Calculated properties

The (001) surface of alpha-cristobalite SiO2 (P41212) (7.1 Å film) was studied in DFT (PBE), where its mean nearest-neighbor separation equals 1.589 Å, its film thickness (nucleus to nucleus) equals 6.305 Å and its shortest interatomic distance d_min equals 1.527 Å.
A Zn dopant on a Tl site in TlSe-type thallium indium selenide (Zn doping level: 12.5%) was studied in DFT-LDA, where its theoretical widest gap in the density of states around EF equals 0.825 eV and its theoretical electronic gap between occupied and empty levels equals 0.000 eV. Experimentally, undoped TlInSe2 (I4/mcm) has a band gap of 1.12 eV (thermal gap from electrical transport).
A Bi dopant on a Cd site (site 1 of 3) in ordered Cd₀.₅Zn₀.₅Te (P3m1, #156) (on 1 of 9 sublattice sites) was studied in DFT (PBE) (remark: doubtful), where its ΔE_sub equals 1.98 eV.
Neutral antisite Ag on the Pd sublattice in PdAg₂O₂ (Immm, #71) (35-atom supercell, referenced to the pure elements) was studied in DFT (PBE), where its defect formation energy equals 0.78 eV.
MgTe (magnesium telluride) (P6₃mc, #186) was studied in SevenNet-l3i5 (machine-learned potential), where its cell volume per atom equals 34.6 Å³/atom.
Within DFT (r2SCAN), a (100)-oriented ordered AlP₀.₈As₀.₂ surface (Imm2, #44) (5.8-Å-thick slab) is found to have an IP of 5.71 eV.
a (001)-oriented Sn₄Pt surface (Ccce, #68) (6.4-Å-thick slab) was studied in DFT (PBE), where its E_vac − EF equals 4.18 eV. In experiments on Sn4Pt (orthorhombic Sn4Pt, Ccce), the work function is 4.7 eV (film, (010) face, photoemission secondary electron cut-off).
A Co dopant on a Pt site in Hg₂Pt (P4/mmm, #123) (on 1 of 8 sublattice sites) was studied in DFT (r2SCAN), where its ΔE_sub equals 1.11 eV.
Within revPBE, α-diplatinum silicide is found to have a density of states N(E) averaged over approximately EF ± 0.2 eV of 0.255 states/eV per atom and an average vF of 10.54 10⁵ m/s.
A two-dimensional structure of SnSTe (P3m1, #156) (layer count 5) was studied in DFT-LDA, where its density of states N(E) averaged over approximately EF ± 0.2 eV equals 0.328 states/eV per atom.
Within DFT-LDA, a two-dimensional structure of BiSb₃Se₂Te₄ (Cm, #8) (1L) is found to have a theoretical min. direct gap of 0.950 eV.
Within DFT-LDA, a (100)-oriented Al₂InAsSb₂ surface (I-4m2, #119) (4.3-Å-thick slab) is found to have a mean nearest-neighbor separation of 2.539 Å, a film thickness (nucleus to nucleus) of 3.194 Å and a shortest interatomic distance d_min of 2.374 Å.
a (11-20)-oriented AlGaSc₂N₄ surface (P3m1, #156) (6.6-Å-thick slab) was studied in DFT (PBEsol), where its theoretical band gap equals 2.23 eV.
Within DFT-LDA, B substituting for Si in ZrSiO4 (F-43m) (1 in 4) is found to have a total magnetization of the cell of 1 μ_B and a highest spin moment of any atom of 0.224 μ_B.
a (110)-oriented CaF2-type platinum dialuminide surface (8.4-Å-thick slab) was studied in rSCAN, where its E_vac − EF equals 4.60 eV.
Within AM05, rock-salt tin(II) selenide is found to have a maximum zone-centre vibrational frequency of the computational cell of 85.68 1/cm.